Crystal  Space group  System  Method  Remark  Result  experiment
orthorhombic OsP$_{4}$  C222$_{1}$  -  SevenNet-0 (machine-learned potential)  without LO-TO splitting  highest optical phonon frequency at Γ 372 cm⁻¹  -
rhombohedral Cd$_{3}$Hg$_{2}$SeTe$_{4}$  R3m  biaxially strained by -1.6% in the (10$\bar{1}$0) plane  HISS  -  calculated band gap 0.95 eV  -
orthorhombic Ga$_{2}$Al$_{3}$P$_{3}$Sb$_{2}$  Imm2  -  mBEEF  -  calculated direct gap E$_{g}$,dir 1.379 eV  -
orthorhombic MgCd$_{2}$S$_{3}$  Cmc2$_{1}$  -  GGA-PBEsol  without LO-TO splitting  highest optical phonon frequency at Γ 338 cm⁻¹  -
zinc-blende GaSb  F$\bar{4}$3m  -  r²SCAN  -  lattice parameter along the a axis 6.133 angstrom; calculated density 5.513 g cm⁻³; average nearest-neighbor distance ⟨d$_{NN}$⟩ 2.656 angstrom; shortest center-to-vertex distance in the Sb coordination polyhedron 2.656 angstrom; longest Sb bond length in the first coordination shell 2.656 angstrom  a = 6.096 Å (zincblende, 300 K), density 5.6137 g/cm³ (single crystal, 298 K)
2H-WS2  P63/mmc  +0.75% uniaxial strain along [11-20]  PET-OMat-S+D3(BJ) (machine-learned potential)  -  strain energy per atom 0.687 meV atom⁻¹; tension-positive uniaxial stress 1.626 GPa  -
gamma-FeSi$_{2}$  -  +1% equibiaxial strain in (111), other strain components zero  GGA-PBEsol  -  D(E) averaged from about 0.2 eV below to about 0.2 eV above E$_{F}$ 0.890 states/eV per atom; average electron speed at the Fermi level 3.999 10⁵ m/s; strain energy per atom 3.076 meV atom⁻¹; average of the two in-plane principal stresses (tension taken as positive) 3.872 GPa  -
monoclinic AuGeAs$_{2}$  C2/m  under 5 GPa pressure  BLYP  without LO-TO splitting  highest optical phonon frequency at Γ 247 cm⁻¹  -
orthorhombic Ca$_{4}$SbCl$_{5}$  Immm  -  GW (G0W0 from r2SCAN)  -  calculated direct gap E$_{g}$,dir 3.051 eV  -
orthorhombic LaNiIn$_{2}$Si  Imm2  -  HISS  -  cell volume per atom 21.1 Å3/atom  -
monoclinic SnSiS$_{2}$Se$_{2}$  C2  -  r²SCAN  -  calculated direct gap E$_{g}$,dir 2.245 eV  -
monoclinic ZnAu$_{2}$F$_{8}$  C2/m  -  rVV10  doubtful  orientationally averaged effective hole mass (harmonic average) 3.393 m_0  -
orthorhombic Ga$_{3}$AlN$_{2}$Sb$_{2}$  Pmm2  -  r²SCAN  without LO-TO splitting  highest optical phonon frequency at Γ 708 cm⁻¹  -
Bi2S2Te  C2/m  -  DFT-LDA  -  cell volume per atom 27.1 Å3/atom  -
epsilon-InSe  -  biaxially strained by -1.2% in the (0001) plane  rev-vdW-DF2  -  frequency of the lowest Γ-point optical mode (negative values denote imaginary frequencies) 13.07 cm⁻¹; orientation-averaged phonon thermal conductivity at 300 K 6.508 W/(m K); κ$_{L}$ (⊥ c, 300 K) 9.071 W/(m K); average κ$_{L}$ at 300 K (isotopically pure) 6.624 W/(m K)  unstrained InSe (R3m): thermal conductivity 8.5 W/(m K) (in the basal plane, 295 K, beam-offset time-domain thermoreflectance); unstrained InSe (γ, R3m): thermal conductivity 10.42 W/(m K) (in the basal plane)
hexagonal MgZnI$_{2}$  P6$_{3}$/mmc  same cell size and shape as MgHgI$_{2}$  GGA-PBEsol  -  calculated band gap 1.98 eV  -
VSn2S3Se3  R3  -  PBEsol+DMFT  -  largest long-lived d-shell local moment in the paramagnetic state 0.389 μ_B; largest unscreened (instantaneous) d-shell local moment 1.833 μ_B; quasiparticle mass enhancement 1.271  -
BaSrGa  F-43m  -  r²SCAN  -  cell volume per atom 42.2 Å3/atom  -
tetragonal YPt$_{2}$NiB  P4/mmm  -  HSE  -  frequency of the lowest Γ-point optical mode (negative values denote imaginary frequencies) -71.45 cm⁻¹  -
monoclinic Ta$_{2}$TiN$_{3}$  Cm  -  DFT-LDA  doubtful: it includes the strain energy of another functional's geometry  formation energy per atom -1.66 eV per atom  -
triclinic Cu$_{2}$InBTeSe$_{3}$  P1  -  GGA-PBEsol  -  compression modulus 72 GPa  -
tetragonal Ga$_{2}$CS  I$\bar{4}$2d  -  r²SCAN  doubtful: two programs disagree under PBEsol  cell volume per atom 15.8 Å3/atom  -
tetragonal In$_{4}$AsPSb$_{2}$  I$\bar{4}$  -1% strain applied along the [001] axis  MACE-MPA-0+D3(BJ) (machine-learned potential)  -  strain energy per atom 0.257 meV atom⁻¹; tension-positive uniaxial stress -0.270 GPa  -
hexagonal Y$_{4}$C$_{2}$SbAs  P$\bar{6}$m2  -  LAK  doubtful: it includes the strain energy of another functional's geometry  formation energy per atom -0.77 eV per atom  -
BaLuTe2  P4/mmm  -  r²SCAN  -  calculated density 6.724 g cm⁻³; average nearest-neighbor distance ⟨d$_{NN}$⟩ 3.260 angstrom; lattice parameter along the a axis 4.636 angstrom; lattice constant c 6.521 angstrom; Lu-site bond length averaged over the 6 nearest neighbours 3.272 angstrom  -
Pb3S2I2  C2/m  -  PET-MAD-S 1.6 (machine-learned potential)  -  formation energy per atom -0.80 eV per atom  -
B2 FeSi  -  under 3 GPa pressure  PET-OMAD-S (machine-learned potential)  -  cell volume per atom 10.1 Å3/atom  -
HgSnSe  Cmme  +2% biaxial strain in the (001) plane, other dimensions held  DFT-LDA  -  frequency of the lowest Γ-point optical mode (negative values denote imaginary frequencies) -53.93 cm⁻¹  -
tetragonal MgGdPtGe$_{2}$  I$\bar{4}$m2  -  HSE  without LO-TO splitting  highest optical phonon frequency at Γ 315 cm⁻¹  -
tetragonal MgCd$_{2}$S$_{2}$Se  I$\bar{4}$m2  biaxially strained by +1.6% in the (001) plane  GGA-PBEsol  -  strain energy per atom 1.618 meV atom⁻¹; average of the two in-plane principal stresses (tension taken as positive) 0.675 GPa  -
orthorhombic Mo$_{2}$RuNi  Pmmm  -  r²SCAN  -  D(E) averaged from about 0.2 eV below to about 0.2 eV above E$_{F}$ 0.881 states/eV per atom; average electron speed at the Fermi level 3.695 10⁵ m/s; isotropically averaged Drude plasma energy 6.101 eV; orientation-averaged ρλ product 7.570 10⁻¹⁶ Ω m²; energy difference ΔE with respect to the P4/mmm phase 53.39 meV atom⁻¹  -
trigonal InCdVBr$_{6}$  P312  same cell size and shape as InMnVBr$_{6}$  GGA-PBEsol  -  net magnetic moment μ 0.22 Bohr magnetons per atom  -